Simulation summary

Pd9FeZr2 in P4/mmm, #123; OFR2; electronic DOS in a window of about ±0.4 eV centered on the Fermi energy: 0.444 states/eV per atom; DOS spin polarization near EF: -22.60 %; largest atomic spin magnetic moment: 3.421 μ_B
Cu3SbSe4 in P-43m, #215; r²SCAN+rVV10; electronic DOS in a window of about ±0.4 eV centered on the Fermi energy: 0.380 states/eV per atom
CaAu3Zn3 in P63/m, (0001) surface, 10.5 Å film; hybrid DFT (HSE06); work function Φ: 3.19 eV
Al2Si2O7, (010) film, about 12 Å thick (on the ordered crystal's own axes), with Ga for the outermost Al; DFT (r2SCAN); ionization potential: 7.72 eV
W6NbTa in Cmmm, #65, neutral V_Nb, 32-atom cell, μi = μi(pure element); r²SCAN+D3(BJ)-ATM; formation energy: 4.91 eV
SbTe in P-3m1, #164, Pt_Sb (site 3 of 3), site fraction 1/18; r²SCAN-L; calculated E_LUMO − E_HOMO: 0.000 eV
Mg3Sr2BaO6 in C2, #5; hybrid DFT (HSE06); average distance from Ba to its 4 nearest neighbors: 2.655 Å; average distance from Sr to its 4 nearest neighbors: 2.516 Å
BiPd4Pt in C2/m, #12, Sn_Bi, site fraction 1/6; hybrid DFT (HSE06) (remark: doubtful: it includes the strain energy of another functional's geometry); energy of substitution: -0.94 eV
VTi3C2N2(010) in C2/m, #12, slab thickness = 7.5 Å; mBEEF (remark: doubtful: the average over energy may be far from the value at the Fermi level itself, and can even change the other way); electronic DOS in a window of about ±0.2 eV centered on the Fermi energy: 0.469 states/eV per atom
Cs4Au2AsBi in Amm2, #38, Sb_Bi, site fraction 1/4; hybrid DFT (HSE06); energy of substitution: -0.32 eV
strontium thiogallate (SrGa2S4) in I422, #97; DFT (LDA); average volume per atom: 22.0 A^3/atom
FeMn3Se4F4 in P3m1, #156; rev-vdW-DF2; ρ_calc: 4.959 g/cm³; average nearest-neighbor distance ⟨dNN⟩: 2.236 Å; cell parameter a: 6.617 Å; c lattice constant: 5.410 Å; average distance from Mn to its 3 nearest neighbors: 2.131 Å; average distance from Fe to its 3 nearest neighbors: 2.249 Å
X2 phase yttrium orthosilicate, Pb_Y (6-fold site), site fraction 1/8; DFT (r2SCAN); cell parameter a: 14.46 Å; lattice parameter b: 6.789 Å; c lattice constant: 10.45 Å; mean distance between the dopant and its 6 nearest neighbours: 2.354 Å; change in average atomic volume: 1.193 %
MnP-type platinum silicide; hybrid DFT (HSE06); average volume per atom: 14.9 A^3/atom [measured: volume = 14.79 Å³/atom (diffraction)]
InTi3 in Pm-3m, #221; hybrid DFT (HSE06); electronic DOS in a window of about ±0.4 eV centered on the Fermi energy: 0.856 states/eV per atom
AgBa2(10-10) in P-3m1, #164, slab thickness = 8.2 Å; hybrid DFT (HSE06); calculated energy gap: 0.00 eV